According to optB88-vdW, ordered Ge0.2Si0.8C (P3m1, no. 156) has an electron effective mass m* of 0.39 m0.
According to MACE-MPA-0 (machine-learned potential), orthorhombic LiInS2 (+1.5% [100]/[010] shear strain) has an energy difference ΔE with respect to the unstrained lattice of 0.314 meV atom⁻¹ and a shear stress component of 0.285 GPa.
According to GGA-PBE, BaCuZrO4 (I4mm, no. 107) (at 2 gigapascals) has a calculated bandgap energy of 0.00 eV.
According to GW (G0W0 from PBE), Sb2SSeTe (R3m, no. 160) (+1.5% equibiaxial strain in (0001), other strain components zero) has a calculated bandgap energy of 0.62 eV.
At the HSE06@PBE level, ZrSiO4 (I4_1/amd, no. 141) (+1.5% equibiaxial strain in (100), other strain components zero) shows a calculated bandgap energy of 6.67 eV. Experiment gives unstrained ZrSiO4 (body-centred tetragonal, I41/amd) a band gap of 6.5 eV (approximate experimental value).
According to GGA-PBE, PdHgPb4 (I422, no. 97) has a min. optical phonon freq. at Γ (imag. as negative) of 14.01 cm-1.
At the GGA-PBEsol level, L10 PdFe (P4/mmm) (spins alternating (100) planes) shows a N(E) within ~0.4 eV of E_F of 1.086 states/eV per atom, a maximum spin magnetic moment on a single atom of 2.880 μB and a total energy with respect to the ferromagnetically initialised solution of 95.89 meV per Fe atom. Measurements on PdFe (P4/mmm) find an ordered moment of 3.01 μB (for Fe, extrapolated from room temperature to 0 K, by neutron diffraction).
According to GGA-PBEsol, Mn3Co3Sn2 (P-4m2, no. 115) has a magnetic moment of 1.52 μ_B/atom.